First-principles data

According to MACE-MPA-0 (machine-learned potential), InAuO (Cmme) has a volume per atom of 21.6 Å³ per atom.
At the DFT (PBE) level, Cd₂SeTe (P3m1) (-1.5% biaxial strain in the (0001) plane) shows an a-axis length of 4.464 Å, a unit cell dimension c of 7.506 Å, a density of 5.530 g/cm^3, a nearest-neighbor distance averaged over all atoms of 2.720 Å, a minimum distance from Cd to its nearest neighbors of 2.680 Å and a longest center-to-vertex distance in the Cd coordination polyhedron of 2.862 Å.
According to PET-OMat-S (machine-learned potential), Cs₄SnS₄ (P4̄3m) (remark: without LO-TO splitting) has a maximum zone-center phonon frequency (no LO-TO splitting) of 304 cm^-1.
According to HSE06@PBE, SrAl₂SnO₆ (R32) has a theoretical smallest valence-to-conduction band gap at the same k-point of 2.099 eV.
According to PET-OMat-S (machine-learned potential), TaAs (I41md) (+3% biaxial strain in the (110) plane, other dimensions held) has a strain energy of 38.54 meV per atom and an avg. in-plane stress (+ = tension) of 10.94 GPa.
At the CHGNet 0.3.0+D3(BJ) (machine-learned potential) level, In2Ga2AlN5 (C2221) (-1% uniaxial strain along [010]) shows a volume per atom of 12.8 Å³ per atom.
According to r2SCAN+SOC, wurtzite gallium phosphide has a theoretical smallest valence-to-conduction band gap at the same k-point of 1.614 eV. As measured, GaP (P63mc) has a band gap of 2.19 eV (nanostructure, film, 10 K, photoluminescence excitation).
According to LAK, TiTaMo₄ (P2/m) (+1.5% biaxial strain in the (001) plane, other dimensions held) has a DOS within ~0.2 eV of E_F of 0.807 states/eV per atom.
At the PBEsol0 level, Zn₂NCl (P3m1) (-1% biaxial strain in the (0001) plane) shows a theoretical band gap of 1.60 eV. Measurements on unstrained Zn2NCl (Pna21) find a band gap of 3.21 eV.
According to PBE+D3(BJ), CdI2-type hafnium diselenide (remark: doubtful: the gap is so narrow that the bands may be inverted) has a directionally averaged hole effective mass (harmonic mean) of 0.271 m_e.
At the DFT (PBEsol) level, Sc₂InN₃ (P3̄m1) shows a directionally averaged hole effective mass (harmonic mean) of 0.407 m_e.
At the DFT (LDA) level, a free-standing 2D crystal of GeSb₂Se₂Te₂ shows a nearest-neighbor distance averaged over all atoms of 2.850 Å, a thickness d from the bottommost to the topmost atom of 10.32 Å, an a-axis length of 4.055 Å and a ⟨d_NN⟩ (Ge site, 6-fold coordination) of 2.895 Å.
At the DFT (LDA) level, GeGa₄Te₇ (P3̄m1) shows a lowest zone-center optical phonon frequency (negative if imaginary) of -46.11 cm^-1.
At the revPBE level, beta-LiPb (Pm-3m) (-3.6% uniaxial strain along [110]) shows a theoretical band gap of 0.00 eV.
According to PET-MAD-S 1.6 (machine-learned potential), CdBe₄S₃Se₂ (R3m) has a bulk modulus of 76 GPa.
At the HSE06@PBE level, NaLiNb2O6 (R3) (+3% biaxial strain in the (11-20) plane) shows a theoretical smallest valence-to-conduction band gap at the same k-point of 5.868 eV.
At the DFT (r2SCAN) level, barium pernitride (C2/c) (-3.6% uniaxial strain along [100]) shows a DOS within ~0.2 eV of E_F of 0.488 states/eV per atom, a strain energy of 3.892 meV per atom and an applied uniaxial stress (σ > 0 for tension) of -1.813 GPa.
At the DFT (PBE) level, Ta4NiAs (P4/mcc) shows a volume per atom of 16.4 Å³ per atom.
At the DFT (PBEsol) level, Sr₂ZrSnO₆ (I4/m) shows a m_e* of 0.51 m_e.
According to AM05, defect chalcopyrite ZnGa2S4 (I-4) (+2% biaxial strain in the (001) plane) has a theoretical smallest valence-to-conduction band gap at the same k-point of 2.275 eV.
At the PET-OMat-S (machine-learned potential) level, hexagonal close-packed osmium (+2.25% biaxial strain in the (0001) plane) (remark: without LO-TO splitting) shows a maximum zone-center phonon frequency (no LO-TO splitting) of 203 cm^-1.
At the AM05 level, FePd3Cu3Al (P-4m2) (remark: doubtful: it includes the strain energy of another functional's geometry) shows an E_form of -0.22 eV/atom.
At the GFN1-xTB (tight binding) level, GeSi2N4 (Imma) (+1.6% biaxial strain in the (001) plane) shows a directionally averaged hole effective mass (harmonic mean) of 1.428 m_e, a strain energy of 6.237 meV per atom and an avg. in-plane stress (+ = tension) of 6.418 GPa.
According to DFT (r2SCAN), a sheet of CuF2 has a VBM depth below vacuum of 7.98 eV.